Computed values

Ti6NO in P-31c, (10-10) surface, 8.9 Å film by r2SCAN → average distance from each atom to its closest neighbor 2.041 Å, slab thickness d between the centres of the outermost atoms 7.268 Å, min. internuclear distance 1.953 Å
Yb2CdS4 in I41/amd by r2SCAN+D4 (remark: doubtful: the average over energy may be far from the value at the Fermi level itself, and can even change the other way) → D(E) averaged from about 0.4 eV below to about 0.4 eV above EF 3.005 states/eV per atom
Al2GaN2P in P3m1, trigonal by r2SCAN → D(E) averaged from about 0.4 eV below to about 0.4 eV above EF 0.064 states/eV per atom
Al5CoRh4 in P4/mmm, tetragonal, (101) face, 11.6 Å thick layer by HSE06 → maximum local spin moment 1.422 μ_B
SnHg3S4 in I-42m by HSE06 → formation energy -0.16 eV atom⁻¹
orthorhombic LaScO3 in Pnma, P substituting for O (5-fold site), 8.33% P by MS2 → calculated largest Eg near the Fermi energy 1.741 eV, calculated highest occupied to lowest unoccupied eigenvalue gap 0.544 eV [experimental value: undoped LaScO3 (Pnma): band gap 6.0 eV (onset of optical conductivity)]
Ni2Te3V in P21/m, monoclinic, ultrathin sheet, 1 ML by HSE06+D3(BJ) → calculated band gap Eg 0.00 eV
Al2BP3 in Cm, monoclinic by HSE06 → calculated largest Eg near the Fermi energy 1.650 eV, calculated highest occupied to lowest unoccupied eigenvalue gap 1.650 eV
ordered Cd0.5Zn0.5S in Pmc21, orthorhombic, (010) face, 20.6 Å thick layer by HISS → calculated band gap Eg 3.18 eV
B4NiZr in Cmmm, orthorhombic, (010) face, 9.1 Å thick layer by PBEsol → surface energy 2.90 J m⁻²
HfS6SnV in Cm, monoclinic, ultrathin sheet, 1 ML by N12 → electron affinity 5.81 eV
Lu2MgO6Ti in P21/c, monoclinic, (010) face, 8.3 Å thick layer by SOGGA (remark: doubtful: it includes the strain energy of another functional's geometry) → surface energy 1.42 J m⁻²
InGaNAs in Pmc21, (110) surface, 9.9 Å film by LDA → VBM depth below vacuum 5.28 eV
In4MnRh5 in P4/mmm, tetragonal, (101) face, 6.2 Å thick layer by HSE06 (remark: doubtful: it includes the strain energy of another functional's geometry) → surface energy 2.02 J m⁻²
Pd4Te in Fdd2, orthorhombic, (100) face, 9.6 Å thick layer by r2SCAN (remark: doubtful: it includes the strain energy of another functional's geometry) → surface energy 0.90 J m⁻²
TaNb2WCo8 in P3m1, neutral Nb vacancy (next to 12 Co, 1 Nb and 3 Ta), 36-atom cell, from the pure elements by PET-OMat-S (machine-learned potential) → formation enthalpy 2.34 eV
MnCo4 in I4/m, (101) surface, 8.7 Å film by optPBE-vdW → D(E) averaged from about 0.2 eV below to about 0.2 eV above EF 1.375 states/eV per atom, near-EF spin polarization -43.44 %, maximum local spin moment 3.163 μ_B
AgCuIn2S4 in I-42m by HSE06 → volume per atom 23.0 Å³/atom
NiRhF6 in P312, neutral H interstitial, 24-atom cell, from the pure elements by r2SCAN → formation enthalpy -1.17 eV
Ir3Mo in P63/mmc, hexagonal, Fe_Mo defect, substituted fraction x = 1/6 by TM → D(E) averaged from about 0.4 eV below to about 0.4 eV above EF 0.589 states/eV per atom, near-EF spin polarization 1.37 %, total spin moment per cell 4.349 μ_B, maximum local spin moment 3.190 μ_B
GaSe2, I_Se defect (2-fold site) in a sheet, substituted fraction x = 1/48 by PBEsol → total spin moment per cell 1 μ_B, maximum local spin moment 0.178 μ_B
Ba2V3O9 in P21, P substituting for V (site 1 of 3), 1 in 6 by r2SCAN (remark: doubtful: differences from other cells or methods may come from unequal k-meshes, smearings or other settings) → maximum local spin moment 0.778 μ_B
IrPt2Sc4Zn in R-3m, rhombohedral, Pt_Ir^{×} defect, supercell of 32 atoms by EV93 → D(E) averaged from about 0.4 eV below to about 0.4 eV above EF 0.606 states/eV per atom
wolframite-type InVO4 in P2/c, Al substituting for V, 1 in 4 by PBEsol → calculated largest Eg near the Fermi energy 1.712 eV, calculated highest occupied to lowest unoccupied eigenvalue gap 0.000 eV